Simulation summary

At the r2SCAN+U+rVV10 level, orthorhombic CrCl₂ (chromium(II) chloride) [Pnnm] shows a calculated bandgap energy of 1.74 eV.
At the r2SCAN+DMFT on the frontier bands at 600 K, paramagnetic level, monoclinic Ti₂O₃ (titanium(III) oxide) [C2/c] (bands: r2scan, kelvin: 600) shows a frontier-band DMFT gap in the paramagnetic phase of 0.00 eV. In experiments on Ti2O3 (corundum, R-3c), the band gap is 0.2 eV (298 K).
At the DFT-r2SCAN level, hexagonal SrAuBi [P6₃mc] shows an average volume per atom of 30.7 Å³ per atom. Experiment gives SrAuBi (P63/mmc) a volume of 28.80 Å³/atom (diffraction).
According to r2SCAN+rVV10, orthorhombic BaGeO₂Te [Pma2] has a magnetic moment of 0.00 μB/atom.
According to HSE06+D3, hexagonal Li₂NbSe₂Br [P-6m2] has a calculated bandgap energy of 1.56 eV.
At the DFT-HSE06 level, tetragonal Li₂WO₄ (lithium tungstate) [I-42d] shows a calculated smallest direct gap of 6.55 eV.
At the DFT-r2SCAN level, cubic LiPt₂ [Fd-3m] shows a magnetic moment of 0.00 μB/atom.
According to DFT-r2SCAN, rhombohedral Cr₂Be₃Ga [R-3m] has a crystallographic density Dx of 5.11 g/cm^3, an energy relative to competing phases of 108 meV/atom, a cohesive energy of 3.65 eV/atom and a Fermi-level density of states of 0.41 per eV per atom.
At the DFT-r2SCAN level, tetragonal RuIn₃ [P4₂/mnm] shows a crystallographic density Dx of 8.22 g/cm^3, an energy relative to competing phases of -241 meV/atom and a cohesive energy of 3.62 eV/atom.
At the r2SCAN+rVV10 level, Th2Se3S [P21/m] shows a magnetic moment of 0.00 μB/atom.
According to r2SCAN fit to orders, orthorhombic BaFe₂O₂S₂ [Pmna] (transition: Néel) has a Curie–Weiss temperature ΘCW from exchange parameters fitted to magnetic orderings of -2347 K, a magnon bandwidth from energy mapping of 303 meV and a spin-wave velocity vsw from exchange constants fitted to different magnetic orders of 96.3 km s⁻¹.
At the DFT-r2SCAN level, orthorhombic SiO₂ (silica) [Pmc2₁] shows a crystallographic density Dx of 1.99 g/cm^3, an energy relative to competing phases of 14 meV/atom and a cohesive energy of 6.46 eV/atom. Experimentally, SiO2 (phase not stated) has a density of 2.65 g/cm³ (crystalline). Experimentally, SiO2 (quartz, P3121) has a cohesive energy of 446 kcal/mol (298 K).
According to DFT-PBE, orthorhombic Nd₃B₂N₄ [Immm] has a formation enthalpy of -1.26 eV/atom.
At the vdW-DF3-opt2 level, tetragonal LaOI (lanthanum oxyiodide) [P4/nmm] shows a magnetic moment of 0.00 μB/atom.
At the r2SCAN+U level, tetragonal LiNi₂O₂F [P4/nmm] shows an average volume per atom of 8.9 Å³ per atom.
According to r2SCAN+rVV10, tetragonal NaLi₂AlF₆ [I4₁/acd] has a magnetic moment of 0.00 μB/atom.
According to DFT-r2SCAN, rhombohedral UIrO₆ [R-3] has a shear modulus of 36 GPa and an E of 78 GPa.
At the r2SCAN+U level, monoclinic NaV₂O₄ [P2₁/m] shows a calculated bandgap energy of 0.39 eV.
According to DFT-r2SCAN, NaPd2InO6 [Cmcm] has a magnetic moment of 0.00 μB/atom.
According to G0W0 from r2SCAN, orthorhombic AlSeCl [Pnnm] (gap: G0W0, wavelength: 589, thickness: 500) has a calculated G₀W₀ quasiparticle gap to which the spectrum is aligned of 5.81 eV.
According to DFT-PBE, rhombohedral LaUSe₂ [R-3m] has a crystallographic density Dx of 8.51 g/cm^3, an energy relative to competing phases of 65 meV/atom, a cohesive energy of 5.40 eV/atom and a Fermi-level density of states of 1.99 per eV per atom.
According to r2SCAN+rVV10, KTlPb2S3 [P21/m] has a calculated bandgap energy of 0.93 eV.
At the r2SCAN+rVV10 level, cubic BaRhBi [P2₁3] shows a bulk elastic modulus of 54 GPa.
At the r2SCAN, on the structure from HSE06, of the electrons alone, at long wavelengths level, rhombohedral LiAl(CO₃)₂ [R-3] shows a n (r²SCAN) of 1.644 and a r2SCAN birefringence of 0.198.
According to r2SCAN+U, trigonal Fe₂OsO₆ [P-31m] has a bulk elastic modulus of 234 GPa.
According to DFT-r2SCAN, CsFeCrO4 [P63] has a magnetic moment of 0.43 μB/atom.
According to DFT-r2SCAN, tetragonal Pa₂Os₂Sn [P4/mbm] has a formation enthalpy of -0.44 eV/atom.
At the r2SCAN+rVV10 level, monoclinic HgCdAsBr₂ [P2₁/c] shows an average volume per atom of 27.7 Å³ per atom.
According to r2SCAN+U, triclinic Cr₂V₈O₁₁ [P-1] has a site magnetic moment (max.) of 2.41 Bohr magnetons, a saturation magnetic polarisation Js of 0.00 T and a lowest energy among non-FM spin configurations, referenced to FM of -262 meV per magnetic atom.
According to DFT-r2SCAN, tetragonal BaBe₂N₂ [I4/mcm] has a formation enthalpy of -1.15 eV/atom.
At the DFT-HSE06 level, monoclinic Ga₂TiI₆ [P2₁/c] shows a calculated bandgap energy of 1.08 eV.
According to DFT-r2SCAN, VCr2C2 [Cmcm] (no spin) has an average volume per atom of 9.1 Å³ per atom. Measurements on VCr2C2 (Cmcm) find a volume of 9.27 Å³/atom (diffraction).